{"formula": "KFeC3N3", "sg": "R-3m", "case": "element: Fe", "xc": "r²SCAN, contact part", "Bhf at Fe (Fermi contact term) [T]": 0.00}
{"formula": "LuYO3", "sg": "Cm", "xc": "DFT-HSE06", "computed smallest valence-to-conduction band separation at the same k-point [eV]": 5.69}
{"formula": "nickel ferrite", "sg": "Imma", "xc": "r²SCAN+U", "density [g/cm3]": 5.28, "expt.": "NiFe2O4 (spinel, Fd-3m): density 5.37 g/cm³ (X-ray density)"}
{"formula": "lithium metasilicate", "sg": "Cmc21", "xc": "DD-r²SCANH", "Eg^dir − Eg (DD-r2SCANH) [eV]": 0.35}
{"formula": "ZnLu2S4", "sg": "Fd-3m", "xc": "DFT-r2SCAN", "heat of formation [eV/atom]": -1.92}
{"formula": "B2 BePd", "xc": "DFT-r2SCAN", "volume [Å³/atom]": 11.1, "expt.": "volume 11.13 Å³/atom (diffraction)"}
{"formula": "CdTeF6", "sg": "R-3", "xc": "DFT-HSE06", "computed smallest valence-to-conduction band separation at the same k-point [eV]": 5.02}
{"formula": "FeMn2OF5", "sg": "Cm", "xc": "r²SCAN+rVV10", "density [g/cm3]": 4.40, "ΔE vs. competing phases [meV atom⁻¹]": 54, "cohesive energy per atom [eV/atom]": 4.73}
{"formula": "Al2Ca3As4", "sg": "C2/c", "xc": "r²SCAN+rVV10", "heat of formation [eV/atom]": -1.15}
{"formula": "VRbI3", "sg": "P63/mmc", "xc": "r²SCAN+rVV10", "highest magnetic moment on any atom [μB]": 2.60, "Js [T]": 0.00, "min(E_non-FM) − EFM [meV per magnetic atom]": -88, "expt.": "ordered moment 1.4 μB (for V, extrapolated to 0 K)"}
{"formula": "FeNi4Li3O8", "sg": "P-1", "xc": "r²SCAN+U", "volume [Å³/atom]": 8.8}
{"formula": "ThCu2RaSe4", "sg": "C2/m", "xc": "DFT-r2SCAN", "electronic dielectric permittivity εel (r2SCAN meta-GGA)": 6.86}
{"formula": "V2Cu3F12", "sg": "P-1", "xc": "r²SCAN+U", "computed energy gap [eV]": 0.00}
{"formula": "BeB2O4", "sg": "Cc", "case": "spin polarization neglected", "xc": "DFT-PBE", "heat of formation [eV/atom]": -2.33}
{"formula": "ZnPt2Mg", "sg": "I4/mmm", "xc": "DFT-r2SCAN", "compression modulus [GPa]": 165}
{"formula": "PbAgF6", "sg": "P-1", "xc": "DFT-HSE06", "heat of formation [eV/atom]": -1.65}
{"formula": "Ag3TlO3", "sg": "I4132", "xc": "DFT-r2SCAN", "heat of formation [eV/atom]": -0.21}
{"formula": "cesium copper trichloride", "sg": "P212121", "xc": "r²SCAN+rVV10", "density [g/cm3]": 3.34, "ΔE vs. competing phases [meV atom⁻¹]": 83, "cohesive energy per atom [eV/atom]": 3.16}
{"formula": "Na5RbO3", "sg": "P3m1", "xc": "DFT-PBE", "shear modulus [GPa]": 12.6, "Young modulus [GPa]": 31}
{"formula": "Y5Bi3Br6", "sg": "P31m", "xc": "DFT-PBE", "volume [Å³/atom]": 37.3}
{"formula": "CrCs2S2", "sg": "Ibam", "xc": "DFT-PBE", "magnetic moment [μB/atom]": 0.00}
{"formula": "InTeO3Br", "sg": "P21/c", "xc": "r²SCAN+rVV10", "heat of formation [eV/atom]": -1.36}
{"formula": "Au3K2CsSb2", "sg": "R-3m", "xc": "a fit to the RPA's screening (on r²SCAN's bands)", "inverse screening length [Å⁻¹]": 1.15}
{"formula": "InBiSe3", "sg": "R3m", "xc": "DFT-HSE06", "computed energy gap [eV]": 1.22, "expt.": "InBiSe3 (alloy, R-3m): band gap 0.85 eV (film, optical)"}